Simulation summary

[r2SCAN+rVV10] W2Mo2SeTe7 (space group Pm): formation energy from the elements = -0.2 eV per atom
[WC] Mg2Mn3O8 (space group C2/m): formation energy from the elements = -2.3 eV per atom
[DFT-r2SCAN] tetragonal Ca2CoGe2O7 (space group P-42_1m): largest on-site spin moment = 2.640 μ_B
[DFT-r2SCAN] Y3Ag2AuMg3 (space group Amm2): formation energy from the elements = -0.2 eV per atom
[mBJ] tetragonal CsCuO (cesium copper oxide) (space group I4/mmm): me* = 0.43 mₑ
[PBE+D3(BJ)] SnCuO2, sheet, +1.2% uniaxial strain in its plane, at right angles to a shortest lattice vector (remark: doubtful): electronic DOS in a window of about ±0.2 eV centered on the Fermi energy = 0.238 states/eV per atom, strain energy Es = 0.983 meV atom⁻¹
[DFT-r2SCAN] trigonal Hf3Nb3Al2C4 (hafnium niobium aluminum carbide) (space group P3m1), external pressure of 2 GPa: a-axis length = 3.205 angstrom, cell length c = 19.06 angstrom, crystallographic density Dx = 8.972 g/cc, average nearest-neighbor distance = 2.325 angstrom, shortest Al–neighbor distance in the first coordination shell = 2.851 angstrom, first-shell Al bond distance (max.) = 3.205 angstrom
[PET-OMAD-S (machine-learned potential)] orthorhombic PdPt5Ge3 (palladium platinum germanide) (space group Amm2), +1.8% shear, axes [100] and [001]: strain energy Es = 1.002 meV atom⁻¹, shear stress σs = 1.183 GPa
[DFT-PBEsol] TiTaS2Te2, two-dimensional structure, both in-plane lattice constants changed by +2%: electronic DOS in a window of about ±0.2 eV centered on the Fermi energy = 0.595 states/eV per atom, strain energy Es = 6.897 meV atom⁻¹, average in-plane stress (tensile positive) = 1.603 N/m
[Tersoff (force field)] wurtzite gallium arsenide, +1.2% [11-20] uniaxial strain: atomic volume = 23 Å3/atom; vs experimental value: unstrained GaAs (F-43m): volume 22.59 Å³/atom (diffraction)
[DFT-PBEsol] monoclinic Te (tellurium) (space group C2/m), external pressure of 4 GPa: atomic volume = 27 Å3/atom; vs experimental value: Te (P3121) at ambient pressure: volume 33.94 Å³/atom (diffraction)
[DFT-PBE] monoclinic TaNb5AsP5 (space group Cm), +2.25% shear, axes [001] and [010]: electronic DOS in a window of about ±0.4 eV centered on the Fermi energy = 0.262 states/eV per atom
[DFT-PBEsol] Heusler MnRu2Si (space group Fm-3m) (remark: not the ground state): theoretical energy band gap = 0.0 eV
[DFT-PBE] tetragonal Ag2InVO5 (silver indium vanadium oxide) (space group P4mm) (remark: doubtful): electronic DOS in a window of about ±0.2 eV centered on the Fermi energy = 0.201 states/eV per atom
[DFT-PBE] In2GaAs2Sb (space group Imm2), -0.75% biaxial strain in the (001) plane: atomic volume = 30 Å3/atom
[DFT-PBE] trigonal S (sulfur) (space group P3_121): crystallographic density Dx = 1.566 g/cc, average nearest-neighbor distance = 2.071 angstrom, cell length c = 4.406 angstrom, average nearest-neighbor distance at the 2-coordinate S site = 2.071 angstrom; vs experimental value: S (octahedral (orthorhombic), Fddd): density 2.07 g/cm³ (273 K)